Relaxed structures from a DFT study of interstitial Co in Bi2Te3 (R-3m)

They can include metastable forms and reference structures, such as a clean host or a free molecule. Learned potentials proposed many of the starting structures, and made any amorphous part.

A periodic cell (Bi20CoTe30, charge +3), relaxed in r2SCAN+rVV10:
51
Lattice="-10.9873 3.8061 0 -2.1975 6.3435 -10.4599 -2.1975 -8.8809 -10.4599" pbc="T T T"
Bi -13.167 -0.008 -18.88
Bi -8.746 -0.039 -18.841
Te -13.187 2.529 -17.156
Te -10.988 -1.264 -17.09
Te -6.598 -1.321 -17.102
Te -10.983 1.332 -14.352
Te -13.173 -2.505 -14.314
Te -8.789 -2.45 -14.314
Te -4.37 -2.428 -14.318
Te -6.561 1.533 -14.285
Te -13.115 5.122 -14.305
Bi -6.583 -3.722 -12.594
Bi -13.225 0.039 -12.64
Bi -8.868 0.034 -12.582
Bi -10.932 3.782 -12.621
Bi -10.996 -3.758 -12.521
Bi -4.318 0.067 -12.501
Bi -13.139 7.538 -12.526
Bi -6.576 3.84 -12.301
Te -4.396 -5.132 -10.574
Te -13.14 2.596 -10.584
Te -8.765 -5.089 -10.525
Te -10.942 -1.24 -10.461
Te -6.608 -1.206 -10.539
Te -11.029 6.36 -10.483
Te -2.21 -8.821 -10.413
Te -8.831 2.52 -10.361
Te -4.376 2.516 -10.406
Te -6.583 6.44 -10.368
Bi -4.408 -2.533 -8.64
Bi -2.242 -6.462 -8.473
Bi -8.83 -2.422 -8.412
Bi -6.669 1.245 -8.441
Bi -2.119 1.277 -8.36
Bi -11.038 1.334 -8.32
Bi -4.392 5.027 -8.348
Bi -8.742 5.071 -8.303
Te -4.423 -0.221 -6.664
Te -6.43 -3.669 -6.621
Te -2.423 -3.731 -6.608
Te -8.857 -0.004 -6.633
Te -6.607 3.739 -6.623
Te -10.986 3.787 -6.594
Te -2.19 3.76 -6.624
Co -4.391 -2.517 -5.236
Te -2.36 -1.363 -3.863
Te -6.361 -1.302 -3.869
Te -8.779 2.585 -3.78
Te -4.38 2.625 -3.842
Bi -2.234 1.347 -2.107
Bi -6.539 1.423 -2.008

A periodic cell (Bi20CoTe30, charge +3, atomic moments summing to 2.1 μB), relaxed in r2SCAN+rVV10 with forces of up to 0.10 eV/Å left:
51
Lattice="-10.9873 3.8061 0 -2.1975 6.3435 -10.4599 -2.1975 -8.8809 -10.4599" pbc="T T T"
Bi -13.152 -0.003 -18.881
Bi -8.744 -0.013 -18.84
Te -13.192 2.527 -17.152
Te -10.968 -1.266 -17.096
Te -6.601 -1.301 -17.096
Te -13.196 -2.502 -14.31
Te -8.807 -2.465 -14.3
Te -4.386 -2.445 -14.303
Te -10.99 1.319 -14.336
Te -13.157 5.121 -14.303
Te -6.601 1.396 -14.217
Bi -6.605 -3.744 -12.58
Bi -13.229 0.032 -12.609
Bi -8.878 0.014 -12.553
Bi -10.97 3.795 -12.599
Bi -11.014 -3.76 -12.519
Bi -4.359 0.041 -12.507
Bi -13.142 7.563 -12.529
Bi -6.582 3.826 -12.322
Te -8.778 -5.067 -10.511
Te -4.401 -5.104 -10.546
Te -6.613 -1.227 -10.518
Te -13.15 2.565 -10.541
Te -10.984 6.358 -10.494
Te -2.2 -8.843 -10.429
Te -10.987 -1.239 -10.449
Te -8.826 2.549 -10.402
Te -4.364 2.537 -10.422
Te -6.579 6.408 -10.4
Bi -4.401 -2.522 -8.619
Bi -2.228 -6.434 -8.46
Bi -8.823 -2.449 -8.417
Bi -6.626 1.271 -8.435
Bi -2.106 1.294 -8.389
Bi -4.372 5.057 -8.361
Bi -10.998 1.322 -8.339
Bi -8.737 5.081 -8.335
Te -2.309 -3.764 -6.659
Te -6.531 -3.732 -6.67
Te -4.391 -0.09 -6.728
Te -8.811 -0.006 -6.636
Te -10.976 3.801 -6.608
Te -6.591 3.759 -6.64
Te -2.172 3.774 -6.641
Co -4.393 -2.52 -5.237
Te -6.475 -1.273 -3.813
Te -2.253 -1.306 -3.82
Te -8.774 2.591 -3.787
Te -4.378 2.613 -3.844
Bi -2.236 1.324 -2.107
Bi -6.553 1.393 -2.022

A periodic cell (Bi20CoTe30, charge +3, atomic moments summing to 3.4 μB), relaxed in r2SCAN+rVV10:
51
Lattice="-10.9873 3.8061 0 -2.1975 6.3435 -10.4599 -2.1975 -8.8809 -10.4599" pbc="T T T"
Bi -13.16 -0.003 -18.885
Bi -8.749 -0.009 -18.835
Te -13.189 2.525 -17.151
Te -10.977 -1.272 -17.101
Te -6.595 -1.293 -17.095
Te -13.187 -2.494 -14.302
Te -8.799 -2.458 -14.3
Te -4.378 -2.446 -14.304
Te -10.996 1.313 -14.326
Te -13.148 5.125 -14.305
Te -6.587 1.447 -14.232
Bi -6.602 -3.741 -12.578
Bi -13.223 0.02 -12.591
Bi -8.876 0.028 -12.551
Bi -10.982 3.789 -12.594
Bi -11.005 -3.763 -12.518
Bi -4.341 0.036 -12.514
Bi -13.145 7.564 -12.519
Bi -6.583 3.852 -12.312
Te -8.779 -5.068 -10.505
Te -4.406 -5.104 -10.541
Te -10.986 -1.238 -10.462
Te -6.608 -1.234 -10.523
Te -13.161 2.576 -10.534
Te -10.982 6.352 -10.48
Te -2.2 -8.847 -10.439
Te -8.809 2.54 -10.408
Te -4.373 2.546 -10.419
Te -6.576 6.412 -10.401
Bi -4.401 -2.543 -8.628
Bi -2.218 -6.442 -8.458
Bi -8.824 -2.45 -8.424
Bi -6.64 1.275 -8.429
Bi -2.108 1.283 -8.39
Bi -8.744 5.093 -8.351
Bi -4.377 5.051 -8.366
Bi -10.988 1.327 -8.347
Te -2.317 -3.763 -6.674
Te -6.537 -3.738 -6.67
Te -4.395 -0.137 -6.71
Te -8.821 -0.01 -6.639
Te -10.974 3.803 -6.615
Te -6.598 3.758 -6.638
Te -2.182 3.77 -6.641
Co -4.39 -2.517 -5.237
Te -4.386 2.604 -3.85
Te -6.466 -1.271 -3.809
Te -2.25 -1.296 -3.811
Te -8.777 2.587 -3.787
Bi -2.233 1.319 -2.107
Bi -6.563 1.406 -2.023

A periodic cell (Bi20CoTe30, charge +1, atomic moments summing to 2 μB), relaxed in r2SCAN+rVV10 with forces of up to 0.12 eV/Å left:
51
Lattice="-10.9873 3.8061 0 -2.1975 6.3435 -10.4599 -2.1975 -8.8809 -10.4599" pbc="T T T"
Bi -13.179 -0.021 -18.88
Bi -8.76 -0.038 -18.86
Te -10.996 -1.293 -17.112
Te -6.606 -1.33 -17.107
Te -13.198 2.496 -17.133
Te -13.172 -2.511 -14.279
Te -8.78 -2.475 -14.274
Te -4.362 -2.474 -14.274
Te -10.966 1.311 -14.284
Te -6.571 1.384 -14.282
Te -13.142 5.115 -14.278
Bi -13.189 0.008 -12.555
Bi -10.99 -3.78 -12.505
Bi -6.587 -3.764 -12.54
Bi -8.818 0.02 -12.528
Bi -4.356 0.033 -12.505
Bi -10.972 3.796 -12.539
Bi -13.17 7.585 -12.527
Bi -6.577 3.825 -12.44
Te -8.778 -5.088 -10.485
Te -4.393 -5.102 -10.505
Te -6.596 -1.254 -10.483
Te -13.171 2.552 -10.508
Te -10.996 6.342 -10.476
Te -2.204 -8.865 -10.443
Te -10.972 -1.264 -10.449
Te -8.795 2.526 -10.417
Te -4.384 2.524 -10.442
Te -6.591 6.371 -10.421
Bi -4.403 -2.556 -8.48
Bi -2.22 -6.424 -8.43
Bi -8.801 -2.509 -8.404
Bi -6.625 1.235 -8.423
Bi -10.994 1.281 -8.383
Bi -2.164 1.252 -8.396
Bi -4.396 5.036 -8.386
Bi -8.779 5.067 -8.37
Te -6.615 3.741 -6.654
Te -6.545 -3.794 -6.63
Te -2.285 -3.813 -6.647
Te -4.409 -0.113 -6.641
Te -8.823 -0.042 -6.646
Te -2.205 3.749 -6.648
Te -11.002 3.764 -6.638
Co -4.377 -2.542 -5.25
Te -6.496 -1.268 -3.82
Te -2.245 -1.278 -3.839
Te -8.769 2.581 -3.79
Te -4.377 2.603 -3.817
Bi -2.222 1.312 -2.066
Bi -6.565 1.345 -2.04

A periodic cell (Bi20CoTe30, charge +1, atomic moments summing to 3.4 μB), relaxed in r2SCAN+rVV10 with forces of up to 0.15 eV/Å left:
51
Lattice="-10.9873 3.8061 0 -2.1975 6.3435 -10.4599 -2.1975 -8.8809 -10.4599" pbc="T T T"
Te -4.4 -2.526 -20.904
Bi -13.173 -0.017 -18.889
Bi -8.771 -0.021 -18.842
Te -10.995 -1.293 -17.115
Te -6.611 -1.311 -17.102
Te -13.209 2.507 -17.138
Te -13.174 -2.512 -14.271
Te -8.783 -2.478 -14.272
Te -4.374 -2.478 -14.282
Te -10.979 1.303 -14.289
Te -13.136 5.116 -14.279
Te -6.581 1.429 -14.21
Bi -6.589 -3.77 -12.553
Bi -13.212 0.007 -12.561
Bi -10.976 3.782 -12.567
Bi -10.996 -3.787 -12.495
Bi -8.851 0.005 -12.515
Bi -4.348 0.039 -12.512
Bi -13.155 7.594 -12.513
Bi -6.566 3.871 -12.306
Te -8.78 -5.082 -10.482
Te -4.409 -5.146 -10.53
Te -6.609 -1.247 -10.501
Te -13.162 2.558 -10.518
Te -10.985 6.352 -10.477
Te -10.983 -1.277 -10.447
Te -8.805 2.519 -10.409
Te -4.371 2.517 -10.424
Te -6.572 6.415 -10.396
Bi -4.412 -2.598 -8.621
Bi -2.231 -6.432 -8.419
Bi -8.814 -2.52 -8.416
Bi -6.635 1.23 -8.417
Bi -10.992 1.295 -8.357
Bi -2.131 1.266 -8.41
Bi -4.392 5.041 -8.373
Bi -8.755 5.07 -8.364
Te -4.401 -0.16 -6.715
Te -2.2 3.749 -6.65
Te -2.333 -3.786 -6.644
Te -6.513 -3.728 -6.608
Te -8.83 -0.042 -6.647
Te -6.604 3.746 -6.647
Te -10.987 3.773 -6.635
Co -4.384 -2.538 -5.238
Te -2.269 -1.343 -3.862
Te -6.449 -1.288 -3.822
Te -8.761 2.569 -3.788
Te -4.373 2.583 -3.824
Bi -2.212 1.294 -2.084
Bi -6.555 1.355 -2.048

A periodic cell (Bi20CoTe30, charge -1, atomic moments summing to 1.8 μB), relaxed in r2SCAN+rVV10 with forces of up to 0.23 eV/Å left:
51
Lattice="-10.9873 3.8061 0 -2.1975 6.3435 -10.4599 -2.1975 -8.8809 -10.4599" pbc="T T T"
Bi -13.177 -0.031 -18.874
Bi -8.766 0.017 -18.885
Te -10.985 -1.309 -17.155
Te -6.594 -1.316 -17.17
Te -13.223 2.496 -17.161
Te -13.151 -2.494 -14.277
Te -8.768 -2.517 -14.276
Te -4.385 -2.518 -14.294
Te -10.965 1.297 -14.268
Te -6.629 1.31 -14.253
Te -13.172 5.083 -14.321
Te -8.765 5.118 -14.246
Bi -4.394 0.025 -12.558
Bi -10.997 3.824 -12.552
Bi -6.579 -3.797 -12.525
Bi -10.983 -3.729 -12.474
Bi -8.814 -0.031 -12.519
Bi -13.192 0.058 -12.53
Bi -6.644 3.768 -12.452
Bi -13.16 7.646 -12.523
Te -8.79 -5.061 -10.467
Te -4.387 -5.08 -10.493
Te -6.57 -1.279 -10.465
Te -2.238 -1.256 -10.525
Te -11.021 -1.226 -10.454
Te -8.826 2.512 -10.453
Te -4.367 2.5 -10.471
Te -10.993 6.334 -10.482
Te -6.581 6.339 -10.45
Bi -2.198 -6.466 -8.503
Bi -6.655 1.227 -8.487
Bi -8.752 5.082 -8.468
Bi -8.813 -2.496 -8.412
Bi -2.151 1.176 -8.362
Bi -4.394 5.011 -8.414
Bi -4.304 -2.545 -8.341
Bi -11.235 1.375 -8.245
Te -6.617 -3.816 -6.685
Te -8.857 0.002 -6.672
Te -6.619 3.746 -6.71
Te -2.205 3.764 -6.673
Te -4.368 -0.034 -6.58
Te -2.273 -3.865 -6.478
Co -2.031 -1.273 -6.393
Te -10.928 3.957 -6.383
Te -2.213 -1.285 -3.824
Te -8.754 2.592 -3.774
Te -4.378 2.578 -3.808
Bi -2.162 1.302 -2.107
Bi -6.594 1.292 -2.037
Te -10.986 3.786 -0.035

A periodic cell (Bi20CoTe30, charge -3), relaxed in r2SCAN+rVV10 with forces of up to 0.14 eV/Å left:
51
Lattice="-10.9873 3.8061 0 -2.1975 6.3435 -10.4599 -2.1975 -8.8809 -10.4599" pbc="T T T"
Bi -13.214 -0.031 -18.825
Bi -8.749 0.05 -18.849
Te -10.979 -1.299 -17.108
Te -6.582 -1.329 -17.147
Te -13.217 2.53 -17.136
Te -4.41 -2.54 -14.355
Te -13.191 5.176 -14.353
Te -13.171 -2.558 -14.284
Te -8.765 -2.505 -14.274
Te -10.976 1.326 -14.305
Te -6.636 1.369 -14.312
Bi -13.208 0.036 -12.586
Bi -4.405 0.014 -12.622
Bi -11.002 3.84 -12.57
Bi -6.574 -3.824 -12.525
Bi -10.984 -3.734 -12.459
Bi -8.784 0.012 -12.534
Bi -6.57 3.818 -12.461
Bi -13.191 7.685 -12.509
Te -2.275 -1.285 -10.655
Te -4.374 -5.097 -10.497
Te -6.589 -1.26 -10.521
Te -11.024 -1.218 -10.492
Te -4.355 2.472 -10.495
Te -8.804 2.571 -10.482
Te -11.004 6.346 -10.482
Te -2.197 -8.844 -10.42
Te -8.778 -5.071 -10.446
Te -6.585 6.328 -10.373
Bi -2.202 -6.36 -8.478
Bi -6.657 1.24 -8.499
Bi -8.796 -2.481 -8.408
Bi -4.368 4.978 -8.369
Bi -8.835 5.094 -8.401
Bi -4.198 -2.467 -8.301
Bi -2.12 0.953 -8.292
Bi -11.275 1.462 -8.253
Te -6.605 -3.756 -6.677
Te -8.841 -0.014 -6.675
Te -6.601 3.707 -6.68
Co -2.153 -1.311 -6.576
Te -2.185 3.693 -6.636
Te -4.413 -0.021 -6.544
Te -2.184 -3.864 -6.362
Te -10.905 3.773 -6.28
Te -2.218 -1.259 -4.017
Te -6.564 -1.212 -3.788
Te -8.737 2.578 -3.769
Te -4.372 2.554 -3.789
Bi -2.186 1.233 -2.089
Bi -6.612 1.262 -2.001

A periodic cell (Bi20CoTe30, charge -3, atomic moments summing to 1.8 μB), relaxed in r2SCAN+rVV10 with forces of up to 0.17 eV/Å left:
51
Lattice="-10.9873 3.8061 0 -2.1975 6.3435 -10.4599 -2.1975 -8.8809 -10.4599" pbc="T T T"
Bi -13.182 -0.012 -18.882
Bi -8.783 0.042 -18.862
Te -10.969 -1.283 -17.133
Te -6.605 -1.279 -17.124
Te -13.209 2.539 -17.138
Te -8.661 2.587 -16.916
Te -13.195 -2.519 -14.259
Te -8.773 -2.478 -14.261
Te -4.392 -2.486 -14.29
Te -10.989 1.317 -14.294
Te -6.57 1.427 -14.335
Te -13.176 5.169 -14.266
Bi -10.976 3.835 -12.581
Bi -10.987 -3.788 -12.504
Bi -6.579 -3.796 -12.523
Bi -13.168 0.001 -12.517
Bi -8.785 0.036 -12.518
Bi -4.385 0.049 -12.539
Bi -13.224 7.718 -12.491
Bi -6.581 3.897 -12.442
Te -8.805 -5.109 -10.502
Te -4.403 -5.129 -10.514
Te -10.976 -1.284 -10.482
Te -6.609 -1.255 -10.487
Te -13.162 2.547 -10.483
Te -13.17 -5.032 -10.424
Te -8.802 2.528 -10.442
Te -4.37 2.525 -10.439
Te -10.986 6.358 -10.436
Te -6.582 6.404 -10.41
Bi -4.395 -2.621 -8.457
Bi -2.181 -6.327 -8.377
Bi -8.744 -2.646 -8.44
Bi -6.595 1.216 -8.391
Bi -2.191 1.237 -8.408
Bi -8.8 5.072 -8.404
Bi -4.408 5.066 -8.399
Bi -10.993 1.24 -8.341
Te -8.789 -0.094 -6.659
Te -2.212 3.754 -6.669
Te -4.405 -0.13 -6.585
Te -6.589 3.747 -6.634
Te -10.981 3.758 -6.628
Te -2.301 -3.735 -6.492
Co -4.384 -2.538 -5.283
Te -6.463 -1.36 -3.972
Te -2.333 -1.319 -4.011
Te -8.758 2.54 -3.782
Te -4.386 2.547 -3.799
Bi -6.609 1.245 -2.094
Bi -2.204 1.234 -2.069

A periodic cell (Bi20CoTe30, charge -2, atomic moments summing to 0.7 μB), relaxed in r2SCAN+rVV10:
51
Lattice="-10.9873 3.8061 0 -2.1975 6.3435 -10.4599 -2.1975 -8.8809 -10.4599" pbc="T T T"
Bi -13.209 -0.016 -18.879
Bi -8.758 0.04 -18.877
Te -10.997 -1.305 -17.163
Te -6.594 -1.314 -17.16
Te -13.221 2.511 -17.153
Te -13.163 -2.504 -14.279
Te -8.772 -2.51 -14.274
Te -4.386 -2.512 -14.309
Te -10.962 1.306 -14.281
Te -6.619 1.313 -14.268
Te -13.169 5.123 -14.3
Bi -13.204 7.672 -12.551
Bi -6.574 -3.792 -12.526
Bi -10.994 -3.736 -12.473
Bi -13.193 0.044 -12.544
Bi -8.794 -0.021 -12.513
Bi -4.394 0.025 -12.543
Bi -10.972 3.815 -12.536
Bi -6.608 3.784 -12.477
Te -2.212 -8.856 -10.464
Te -8.79 -5.061 -10.463
Te -4.38 -5.091 -10.517
Te -6.577 -1.278 -10.484
Te -2.231 -1.267 -10.545
Te -11.012 -1.25 -10.477
Te -8.793 2.533 -10.476
Te -4.38 2.501 -10.48
Te -11.015 6.355 -10.502
Te -6.58 6.347 -10.438
Bi -2.197 -6.367 -8.461
Bi -6.632 1.231 -8.463
Bi -8.802 5.096 -8.479
Bi -8.787 -2.498 -8.393
Bi -4.391 5.025 -8.404
Bi -4.214 -2.509 -8.276
Bi -2.176 1.12 -8.32
Bi -11.211 1.381 -8.215
Te -6.6 -3.81 -6.656
Te -2.209 3.746 -6.657
Te -6.638 3.75 -6.722
Te -8.839 -0.016 -6.643
Co -2.117 -1.361 -6.508
Te -4.352 -0.05 -6.531
Te -10.971 3.826 -6.43
Te -2.217 -3.876 -6.349
Te -2.223 -1.271 -3.955
Te -6.566 -1.227 -3.802
Te -8.752 2.573 -3.787
Te -4.38 2.581 -3.811
Bi -2.185 1.279 -2.106
Bi -6.604 1.283 -2.046

A periodic cell (Bi20CoTe30, charge -2, atomic moments summing to 2.5 μB), relaxed in r2SCAN+rVV10:
51
Lattice="-10.9873 3.8061 0 -2.1975 6.3435 -10.4599 -2.1975 -8.8809 -10.4599" pbc="T T T"
Te -15.366 1.269 -20.903
Bi -13.225 -0.087 -18.859
Bi -8.797 -0.022 -18.881
Te -13.249 2.51 -17.166
Te -10.979 -1.291 -17.113
Te -6.58 -1.303 -17.137
Te -8.799 -2.502 -14.299
Te -4.424 -2.5 -14.337
Te -11.032 1.306 -14.332
Te -6.688 1.362 -14.305
Te -8.778 5.104 -14.264
Te -13.185 5.167 -14.32
Te -13.154 -2.509 -14.246
Bi -6.608 -3.824 -12.569
Bi -8.852 0.011 -12.562
Bi -13.256 0.059 -12.576
Bi -4.435 0.073 -12.599
Bi -11.02 3.825 -12.595
Bi -13.12 7.644 -12.474
Bi -10.969 -3.721 -12.432
Bi -6.613 3.765 -12.437
Te -2.328 -1.279 -10.618
Te -8.781 -5.086 -10.46
Te -4.425 -5.1 -10.515
Te -11.052 -1.204 -10.485
Te -6.644 -1.247 -10.534
Te -8.806 2.549 -10.483
Te -4.37 2.505 -10.503
Te -10.963 6.283 -10.452
Te -6.534 6.297 -10.376
Bi -4.504 -2.635 -8.514
Bi -6.646 1.229 -8.466
Bi -2.218 -6.373 -8.444
Bi -8.884 -2.477 -8.447
Bi -4.34 4.972 -8.358
Bi -2.111 0.892 -8.32
Bi -11.252 1.594 -8.296
Bi -8.764 5.06 -8.342
Te -6.695 -3.819 -6.714
Te -4.38 -0.176 -6.666
Te -8.86 0.013 -6.72
Te -6.561 3.703 -6.653
Te -2.174 3.667 -6.65
Te -2.306 -3.654 -6.606
Co -1.735 -1.052 -6.389
Te -10.614 3.971 -6.045
Te -2.155 -1.264 -3.835
Te -4.362 2.53 -3.814
Te -8.66 2.542 -3.7
Bi -2.177 1.27 -2.091
Bi -6.566 1.208 -1.98

A periodic cell (Bi20CoTe30, atomic moments summing to 1.1 μB), relaxed in r2SCAN+rVV10 with forces of up to 0.24 eV/Å left:
51
Lattice="-10.9873 3.8061 0 -2.1975 6.3435 -10.4599 -2.1975 -8.8809 -10.4599" pbc="T T T"
Bi -13.175 -0.027 -18.879
Bi -8.782 0.023 -18.875
Te -13.22 2.497 -17.161
Te -10.996 -1.314 -17.148
Te -6.612 -1.301 -17.141
Te -8.777 -2.498 -14.297
Te -4.386 -2.479 -14.291
Te -13.152 -2.448 -14.275
Te -10.958 1.317 -14.284
Te -6.598 1.307 -14.257
Te -13.155 5.101 -14.297
Te -8.764 5.115 -14.257
Bi -13.163 7.573 -12.591
Bi -6.593 -3.776 -12.537
Bi -10.98 -3.732 -12.488
Bi -8.794 -0.021 -12.535
Bi -4.407 0.011 -12.512
Bi -13.182 0.06 -12.534
Bi -10.96 3.805 -12.519
Bi -6.64 3.782 -12.462
Te -2.203 -8.856 -10.455
Te -8.792 -5.055 -10.472
Te -4.401 -5.069 -10.508
Te -6.57 -1.283 -10.466
Te -11.004 -1.243 -10.473
Te -2.219 -1.244 -10.493
Te -4.385 2.531 -10.453
Te -10.995 6.346 -10.484
Te -8.808 2.51 -10.445
Te -6.587 6.342 -10.446
Bi -2.202 -6.464 -8.542
Bi -6.647 1.227 -8.461
Bi -8.747 5.078 -8.479
Bi -8.793 -2.508 -8.396
Bi -2.186 1.237 -8.374
Bi -4.409 5.043 -8.386
Bi -4.28 -2.545 -8.325
Bi -11.19 1.319 -8.266
Te -6.605 -3.823 -6.661
Te -6.628 3.746 -6.698
Te -2.212 3.767 -6.654
Te -8.843 -0.018 -6.644
Te -4.34 -0.042 -6.554
Te -2.257 -3.948 -6.462
Te -11.002 3.876 -6.479
Co -2.083 -1.381 -6.411
Te -2.208 -1.257 -3.819
Te -8.76 2.581 -3.797
Te -4.385 2.601 -3.822
Bi -6.592 1.293 -2.056
Bi -2.188 1.35 -2.098

A periodic cell (Bi20CoTe30, atomic moments summing to 2.6 μB), relaxed in r2SCAN+rVV10:
51
Lattice="-10.9873 3.8061 0 -2.1975 6.3435 -10.4599 -2.1975 -8.8809 -10.4599" pbc="T T T"
Bi -13.173 -0.028 -18.891
Bi -8.769 -0.008 -18.852
Te -10.99 -1.297 -17.134
Te -6.614 -1.315 -17.125
Te -13.203 2.495 -17.143
Te -8.777 -2.486 -14.264
Te -4.363 -2.481 -14.264
Te -10.969 1.312 -14.27
Te -13.144 5.109 -14.274
Te -13.18 -2.507 -14.249
Te -6.576 1.362 -14.247
Bi -10.995 -3.776 -12.494
Bi -6.583 -3.769 -12.54
Bi -13.189 0.011 -12.536
Bi -8.816 0.007 -12.511
Bi -4.369 0.049 -12.508
Bi -10.975 3.799 -12.549
Bi -13.183 7.617 -12.533
Bi -6.579 3.855 -12.428
Te -2.197 -8.873 -10.453
Te -8.782 -5.078 -10.475
Te -4.403 -5.119 -10.504
Te -6.591 -1.256 -10.477
Te -13.174 2.551 -10.494
Te -10.986 6.352 -10.48
Te -10.981 -1.28 -10.444
Te -8.793 2.523 -10.432
Te -4.384 2.529 -10.45
Te -6.582 6.39 -10.422
Bi -4.4 -2.585 -8.49
Bi -2.212 -6.395 -8.402
Bi -8.784 -2.54 -8.399
Bi -6.612 1.223 -8.419
Bi -10.993 1.274 -8.373
Bi -2.166 1.26 -8.414
Bi -4.399 5.044 -8.391
Bi -8.78 5.065 -8.387
Te -4.408 -0.09 -6.674
Te -8.821 -0.036 -6.652
Te -11.001 3.762 -6.653
Te -6.611 3.756 -6.664
Te -2.21 3.755 -6.665
Te -6.553 -3.765 -6.576
Te -2.273 -3.803 -6.612
Co -4.388 -2.537 -5.248
Te -2.238 -1.309 -3.889
Te -6.508 -1.278 -3.849
Te -8.758 2.582 -3.785
Te -4.369 2.589 -3.801
Bi -6.573 1.318 -2.066
Bi -2.215 1.279 -2.074

A periodic cell (Bi20CoTe30, charge +2, atomic moments summing to 2.7 μB), relaxed in r2SCAN+rVV10:
51
Lattice="-10.9873 3.8061 0 -2.1975 6.3435 -10.4599 -2.1975 -8.8809 -10.4599" pbc="T T T"
Bi -13.172 -0.005 -18.89
Bi -8.759 -0.02 -18.841
Te -13.202 2.52 -17.152
Te -10.995 -1.271 -17.106
Te -6.608 -1.305 -17.095
Te -13.17 -2.495 -14.298
Te -8.786 -2.458 -14.293
Te -4.369 -2.442 -14.291
Te -10.98 1.326 -14.313
Te -13.139 5.136 -14.297
Te -6.579 1.447 -14.23
Bi -6.591 -3.746 -12.57
Bi -13.21 0.021 -12.584
Bi -10.973 3.799 -12.579
Bi -10.992 -3.76 -12.512
Bi -8.859 0.029 -12.545
Bi -4.339 0.044 -12.506
Bi -13.135 7.576 -12.517
Bi -6.566 3.853 -12.313
Te -8.774 -5.069 -10.499
Te -4.399 -5.102 -10.533
Te -10.986 -1.24 -10.458
Te -6.615 -1.226 -10.521
Te -13.16 2.576 -10.533
Te -10.981 6.355 -10.483
Te -2.203 -8.844 -10.443
Te -8.812 2.54 -10.409
Te -4.366 2.537 -10.421
Te -6.583 6.41 -10.408
Bi -4.417 -2.544 -8.628
Bi -2.236 -6.439 -8.453
Bi -8.831 -2.461 -8.422
Bi -10.999 1.316 -8.362
Bi -6.642 1.268 -8.436
Bi -2.124 1.281 -8.399
Bi -8.758 5.091 -8.357
Bi -4.389 5.055 -8.373
Te -6.536 -3.751 -6.677
Te -2.33 -3.774 -6.686
Te -4.401 -0.136 -6.712
Te -8.829 -0.018 -6.646
Te -10.991 3.788 -6.629
Te -6.609 3.755 -6.649
Te -2.194 3.769 -6.65
Co -4.39 -2.517 -5.237
Te -6.454 -1.262 -3.796
Te -2.247 -1.289 -3.806
Te -8.768 2.596 -3.789
Te -4.374 2.613 -3.85
Bi -2.223 1.329 -2.102
Bi -6.548 1.404 -2.029

A periodic cell (Bi20CoTe30, charge +4, atomic moments summing to 0.8 μB), relaxed in r2SCAN+rVV10 with forces of up to 0.16 eV/Å left:
51
Lattice="-10.9873 3.8061 0 -2.1975 6.3435 -10.4599 -2.1975 -8.8809 -10.4599" pbc="T T T"
Bi -13.157 0 -18.877
Bi -8.745 -0.029 -18.834
Te -13.177 2.539 -17.16
Te -10.975 -1.259 -17.087
Te -6.593 -1.307 -17.102
Te -13.188 -2.509 -14.316
Te -8.802 -2.451 -14.315
Te -4.384 -2.436 -14.325
Te -11 1.313 -14.348
Te -6.567 1.536 -14.276
Te -13.123 5.117 -14.308
Bi -6.598 -3.716 -12.598
Bi -13.242 0.034 -12.644
Bi -8.881 0.032 -12.583
Bi -10.951 3.771 -12.627
Bi -11.007 -3.763 -12.524
Bi -4.32 0.054 -12.507
Bi -13.138 7.522 -12.516
Bi -6.587 3.853 -12.3
Te -4.405 -5.133 -10.575
Te -13.144 2.599 -10.584
Te -8.768 -5.094 -10.528
Te -10.945 -1.238 -10.465
Te -6.593 -1.217 -10.532
Te -11.027 6.354 -10.479
Te -2.21 -8.818 -10.412
Te -8.824 2.517 -10.359
Te -4.386 2.525 -10.409
Te -6.573 6.443 -10.367
Bi -4.395 -2.543 -8.641
Bi -2.229 -6.465 -8.471
Bi -8.833 -2.409 -8.426
Bi -6.66 1.254 -8.436
Bi -2.1 1.277 -8.358
Bi -11.019 1.343 -8.315
Bi -4.38 5.025 -8.344
Bi -8.725 5.08 -8.3
Te -4.414 -0.222 -6.668
Te -6.446 -3.65 -6.618
Te -2.4 -3.709 -6.591
Te -8.847 -0.001 -6.637
Te -6.597 3.743 -6.62
Te -10.968 3.801 -6.595
Te -2.179 3.76 -6.626
Co -4.393 -2.516 -5.237
Te -2.342 -1.382 -3.867
Te -6.386 -1.321 -3.888
Te -8.79 2.576 -3.774
Te -4.389 2.615 -3.839
Bi -2.235 1.338 -2.111
Bi -6.554 1.427 -2.008

A periodic cell (Bi20CoTe30, charge +4, atomic moments summing to 2.7 μB), relaxed in r2SCAN+rVV10 with forces of up to 0.13 eV/Å left:
51
Lattice="-10.9873 3.8061 0 -2.1975 6.3435 -10.4599 -2.1975 -8.8809 -10.4599" pbc="T T T"
Bi -13.139 -0.002 -18.877
Bi -8.735 -0.013 -18.834
Te -13.18 2.53 -17.154
Te -10.953 -1.263 -17.088
Te -6.588 -1.287 -17.087
Te -13.211 -2.504 -14.317
Te -8.821 -2.471 -14.305
Te -4.402 -2.448 -14.314
Te -11.008 1.302 -14.335
Te -13.164 5.113 -14.308
Te -6.603 1.387 -14.215
Bi -6.615 -3.744 -12.585
Bi -13.249 0.026 -12.612
Bi -8.893 0.008 -12.557
Bi -10.98 3.786 -12.614
Bi -11.026 -3.767 -12.525
Bi -4.361 0.029 -12.512
Bi -13.151 7.553 -12.53
Bi -6.596 3.82 -12.331
Te -8.781 -5.073 -10.517
Te -4.409 -5.104 -10.547
Te -10.988 -1.244 -10.45
Te -6.603 -1.24 -10.518
Te -13.151 2.567 -10.539
Te -10.983 6.358 -10.492
Te -2.194 -8.839 -10.421
Te -8.821 2.55 -10.404
Te -4.378 2.555 -10.425
Te -6.573 6.413 -10.395
Bi -4.389 -2.512 -8.61
Bi -2.214 -6.435 -8.459
Bi -8.815 -2.439 -8.414
Bi -6.619 1.282 -8.43
Bi -2.09 1.303 -8.385
Bi -4.361 5.058 -8.357
Bi -10.993 1.331 -8.33
Bi -8.722 5.088 -8.331
Te -6.534 -3.728 -6.652
Te -4.376 -0.079 -6.724
Te -2.295 -3.754 -6.644
Te -8.808 0.006 -6.638
Te -10.965 3.812 -6.607
Te -6.576 3.765 -6.632
Te -2.16 3.778 -6.634
Co -4.392 -2.518 -5.238
Te -6.492 -1.281 -3.839
Te -2.25 -1.312 -3.829
Te -8.783 2.579 -3.789
Te -4.391 2.598 -3.847
Bi -2.242 1.32 -2.11
Bi -6.569 1.398 -2.02
